First-principles data

GGA-PBEsol run on AgGaSe2 (Aem2) finished: ΔHf = -0.4 eV atom⁻¹ [measured: AgGaSe2 (I-42d): formation enthalpy = -239.4 kJ/mol (298 K, EMF)]
r²SCAN run on Sc2TiBiO6 (#146) finished: conduction-band effective mass = 2.87 mₑ
DFT-LDA run on C2N2Se (#64), at 6 GPa finished: volume per atom = 15 Å^3/atom [measured: C2N2Se (Pbca) at ambient pressure: volume = 18.94 Å³/atom (200 K, diffraction)]
HSE06+D3(BJ) run on ordered PtS1.5Te0.5 (#12) (remark: doubtful: it includes the strain energy of another functional's geometry) finished: ΔHf = -0.4 eV atom⁻¹
r2SCAN+D3(BJ) run on ordered In0.875Ga0.125Se0.5S0.5 (#156), at 2 GPa finished: calculated bandgap energy = 1.0 eV
PET-OMat-S (machine-learned potential) run on ordered CaZn2Al0.5Ga1.5 (#21) finished: shear modulus (VRH average) = 21.10 GPa, Young's modulus (Voigt–Reuss–Hill average) = 56.02 GPa, Hill-averaged Poisson ratio = 0.327, polycrystalline P-wave velocity = 4.090 km s⁻¹, speed of sound (shear waves, polycrystal) = 2.072 km s⁻¹, Debye temperature from elastic constants = 256.8 K
GGA-PBEsol run on Cr13CoIr2 (#123) (remark: doubtful) finished: bulk modulus = 239 GPa
r²SCAN run on Al2B2PAs3 (#8) finished: volume per atom = 18 Å^3/atom
PET-OMat-S (machine-learned potential) run on Ba2Ag6In (#164) finished: volume per atom = 26 Å^3/atom
GW (G0W0 from r2SCAN) run on Pb2Hg2SSe3 (Cm) finished: calculated Eg^dir = 1.351 eV
PET-OMat-S (machine-learned potential) run on La2CoCuGe2 (P-6m2) finished: volume per atom = 22 Å^3/atom
HSE run on Sr2NbN3 (C2/c), -1% biaxial strain in the (001) plane finished: calculated Eg^dir = 3.488 eV, strain energy = 1.877 meV per atom, average in-plane stress (σxx + σyy)/2 (tensile > 0) = -1.564 GPa
PET-OMat-S (machine-learned potential) run on Ir7Ni (#225) finished: bulk modulus = 309 GPa
r²SCAN run on Sr2MnNbO6 (#225), started as Fm-3m finished: DOS near EF (about ±0.2 eV) = 0.166 states/eV per atom, spin polarization around the Fermi energy = 100 %, largest single-site spin moment (m_max) = 3.703 Bohr magnetons
DFT-LDA run on Ag2MoBr6 (#148), +1% uniaxial strain along [11-20], other dimensions held finished: DOS near EF (about ±0.2 eV) = 0.527 states/eV per atom, spin polarization around the Fermi energy = 99.82 %, largest single-site spin moment (m_max) = 1.728 Bohr magnetons
HSEsol run on ordered Cd0.5Zn0.5Te (#115), +1% uniaxial strain along [110] finished: calculated Eg^dir = 1.559 eV, 50th-percentile optical transition energy = 4.907 eV
DFT-LDA run on BaAgPO4 (#113) (remark: doubtful) finished: hole effective mass (harmonic mean over directions) = 4.061 mₑ
r2SCAN+D4 run on ordered In0.4Ga0.6P (#44), -1.6% biaxial strain in the (100) plane finished: conduction-band effective mass = 0.38 mₑ
SevenNet-0 (machine-learned potential) run on MoSeTe (#1) (remark: doubtful: it includes the strain energy of another functional's geometry) finished: ΔHf = -0.5 eV atom⁻¹
r²SCAN run on FeSe (P63/mmc) (remark: not the ground state; doubtful: it relaxed to a cell whose proportions differ from the given one's by over 8%) finished: volume per atom = 18 Å^3/atom [measured: volume = 17.02 Å³/atom (diffraction)]
r²SCAN run on Co3Pd5 (P4/mmm) finished: bulk modulus = 179 GPa
HSE run on Ni4Co2AuIn3 (#6), +0.75% biaxial strain in the (001) plane finished: net magnetization = 0.6 μ_B/atom
GGA-PBEsol run on ordered Ga0.5Al0.5P0.5Sb0.5 (#26) (remark: without LO-TO splitting) finished: highest optical phonon frequency at Γ = 429 1/cm
GFN1-xTB (tight binding) run on Zr3S3Se2Te (#156), +1.6% biaxial strain in the (0001) plane, other dimensions held finished: calculated bandgap energy = 0.0 eV